First-principles data

Q: What does r2SCAN0 give for LaYO2(O2) in P21/m, no. 11?
A: The volume is 16.2 Å3/atom.

Q: What does r²SCAN give for ZrMoMn in Imma?
A: The volume is 17.0 Å3/atom.

Task: estimate the r2SCAN+rVV10 result for SrAl2Se4 in Cccm, no. 66.
Answer: volume 26.5 Å3/atom

Q: What does r²SCAN give for LiCd6 in P4/mmm, no. 123?
A: The volume is 21.8 Å3/atom.

Q: What does r²SCAN give for Nd3FeO6 in Cmc21, no. 36?
A: The volume is 15.0 Å3/atom.

Task: estimate the r2SCAN+U result for Ba2SnSi2O8 in P4bm.
Answer: volume 15.0 Å3/atom

Task: estimate the r2SCANh result for wurtz-stannite Cu2CdSiS4.
Answer: volume 19.1 Å3/atom
When Cu2CdSiS4 (Pmn21) is measured, the volume is 19.24 Å³/atom (diffraction).

Q: What does r²SCAN give for Ba3In2Te2S4 in Imm2?
A: The volume is 33.4 Å3/atom.